DFT results

orthorhombic Pb4V2O21Se6 in #43 by GGA-PBEsol → lattice parameter a 12.205 Å, b lattice parameter 24.957 Å, length of lattice vector c 13.047 Å [expt.: a = 12.215, b = 25.029 Å (single crystal, 296 K, single-crystal X-ray diffraction, on the paper's own axes)]